Calculated properties

Calculations on L12 Fe3Ga (space group Pm-3m) with LDA (VWN) yield a net moment of 1.68 μB per atom.

Calculations on monoclinic B8AsP3Sb4 (space group C2) with LAK yield a mean electron mass of 0.30 electron masses.

With rMS-RPBEl, we obtain for Hg3Sn3Se4Te2 (space group C2/m) a computed band gap of 0.00 eV.

Calculations on trigonal Fe6SiC2F6 (space group P-31m) with LDA yield a density of states within about 0.4 eV of the Fermi level of 1.073 states/eV per atom, a spin polarisation near the Fermi level of -64.03 % and a largest spin moment on one atom of 2.531 μB.

With PBEsol+U, we obtain for Ag2TiWO6 (space group R3) a computed smallest direct gap of 2.049 eV.

With HSEsol+SOC, we obtain for monoclinic Mg2GaAl2 (space group P2/m) a volume of 18.5 Å³ per atom.

Calculations on trigonal TaNbInB (space group P-3m1) (on the lattice of TaNbInC) with MACE-MPA-0 (machine-learned potential) yield a bulk modulus of 177 GPa.

With PET-OMat-S (machine-learned potential), we obtain for Sr2NiO3Cl (space group P4/nmm) a bulk modulus of 57 GPa.

With SOGGA11-X, we obtain for triclinic PdS6Br2 (space group P-1) (-0.5% uniaxial strain along [001]) a computed smallest direct gap of 4.027 eV.

Calculations on ZrP2O6H2 (space group P-3m1) with LDA yield a volume of 12.0 Å³ per atom. Experiment gives it a volume of 12.89 Å³/atom (diffraction).

Calculations on trigonal NaLiZnTe2 (space group P3m1) with HSE06 yield a computed smallest direct gap of 1.775 eV and a hole mass (harmonic mean over directions) of 0.445 m_e.

Calculations on trigonal Sc2In3AlN6 (space group P3m1) (+3.6% biaxial strain in the (0001) plane, other dimensions held) with HSE06 yield a computed band gap of 2.14 eV.